Computed values

When PbSi2Ge3 (No. 156) is calculated with HISS+SOC, the theoretical band gap is 0.00 eV.
When ordered CdSe0.2Te0.8 (No. 44) is calculated with GW (G0W0 from r2SCAN), the theoretical band gap is 1.42 eV. Experimentally, CdSe0.2Te0.8 (alloy, F-43m) has a band gap of 1.43 eV (photoluminescence).
We ran PBEsol on CuPt2W (No. 123) (+0.75% (100) biaxial strain) and found that its theoretical band gap is 0.00 eV.
We ran SCAN+rVV10 on aluminium sulphide (Al2S3) (No. 109) and found that its theoretical band gap is 3.60 eV. Measurements on Al2S3 (α, P61) find a band gap of 4.1 eV (300 K).
When PbBr3 (No. 12) (shear strain of +3.38% between the [100] and [010] directions) is calculated with DSH+SOC, the theoretical band gap is 3.21 eV.
We ran HSE06 on In2Al3AsBi4 (No. 160) (at the lattice parameters of In2Al3AsSb4) and found that its theoretical band gap is 0.00 eV.
When Hf4PdGa (I422) is calculated with HISS, the theoretical band gap is 0.00 eV.
We ran BLYP on Cd2HgMnS4 (R3m) (remark: not the ground state; doubtful: so small a gap may close between the k-points) and found that its theoretical band gap is 0.09 eV.